DFT results

B3LYP predicts that In₃P₂As in P3m1 has a computed band gap Eg of 1.13 eV.
DFT (PBE) predicts that InGaAs₂(112̄0) surface in P3m1 (6.3 Å thick film) has an electron affinity of 4.33 eV.
Experiment gives bulk CdSe (P63mc) a band gap of 1.75 eV (298 K). HSE06 hybrid DFT gives the (101̄0) facet of cadmoselite (CdSe) (7.5 Å thick film) a computed band gap Eg of 2.23 eV.
When Sb2Se3 (Pnma) is measured, the volume is 26.92 Å³/atom (diffraction). PBEsol+D3 gives Sb₂Se₃ in C2/m a mean atomic volume of 26.0 Å^3/atom.
DFT (PBEsol) predicts that F substituting for S in Y4P2S3 in P-6m2 (1 in 9) (remark: doubtful: it includes the strain energy of another functional's geometry) has a ΔE_sub of -2.47 eV.
RPBE predicts that a neutral nitrogen monovacancy (V_N) (next to 2 Ti and 4 Zr) in Zr₃TiN₂ in Amm2 (supercell size: 24 atoms) has a density of states within about 0.4 eV of the Fermi energy of 0.652 states/eV per atom.
DFT (PBE) predicts that a neutral indium monovacancy (V_In) (site 3 of 4) in In₄AlPAs₄ in Cm (supercell size: 30 atoms) (remark: doubtful: the moment doesn't fit the electron count, so bands are partly filled on this k-mesh) has a computed gap between the highest occupied and lowest unoccupied levels of 0.000 eV.
PET-OMat-S+D3(BJ) (machine-learned potential) predicts that Sn₃SSe₅ in P31m has an arithmetic mean of the Voigt and Reuss shear moduli of 19.22 GPa, a VRH Young's modulus of 49.46 GPa, an elastic stiffness c11 of 110.8 GPa, an elastic stiffness c12 of 37.39 GPa, an elastic stiffness c13 of 19.14 GPa and an elastic stiffness c33 of 35.60 GPa.
r2SCAN meta-GGA gives a neutral ruthenium antisite on the platinum site (Ru_Pt) in Ru₂Pt in Immm (27-atom simulation cell, Pt-rich chemical potentials) a formation energy of 0.24 eV.
DFT (PBE) predicts that a neutral Al vacancy in YScAlN3 in P3m1 (24-atom cell, from the pure elements) has a formation energy of 7.37 eV.
r2SCAN meta-GGA gives epsilon-FeSi-type NiSi a density of states within about 0.4 eV of the Fermi energy of 0.327 states/eV per atom.
r2SCAN+rVV10 predicts that tellurium at the iodine position (Te_I) (6-fold site) in KYF₂I₂ in R3m (sublattice concentration 1/8) (remark: doubtful: the moment doesn't fit the electron count, so bands are partly filled on this k-mesh) has a total spin moment ms of the cell of 0.778 μ_B and a maximum spin magnetic moment on a single atom of 0.172 μ_B.
Experiment gives CaWO4 (I41/a) a C11 of 143.9 GPa (300 K, ultrasound velocities), a C12 of 55.4 GPa (single crystal, 293 K), a C13 of 56.2 GPa (at 300 K), a C33 of 128 GPa (single crystal, 293 K) and a C44 of 34 GPa (single crystal, 293 K). DFT-LDA predicts that scheelite CaWO₄ has an elastic stiffness c11 of 163.7 GPa, an elastic stiffness c12 of 86.94 GPa, an elastic stiffness c13 of 52.56 GPa, an elastic stiffness c33 of 148.4 GPa and an elastic stiffness c44 of 31.12 GPa.
r2SCAN meta-GGA gives SnPbSi₂Ge₄ in Cm a Debye temperature from elastic wave velocities of 311.6 K.
MACE-MPA-0 (machine-learned potential) gives LiAlSi(001) surface in P4/nmm (19.9 Å thick film) a specific surface energy of 0.45 J/m2.
PW91 predicts that arsenic at the selenium position (As_Se) in a sheet of VSe₂ (x_As = 4.17%) has a density of states within about 0.4 eV of the Fermi energy of 0.587 states/eV per atom, a spin polarisation near the Fermi level of 58.15 %, a total spin moment ms of the cell of 11.9 μ_B and a maximum spin magnetic moment on a single atom of 1.220 μ_B.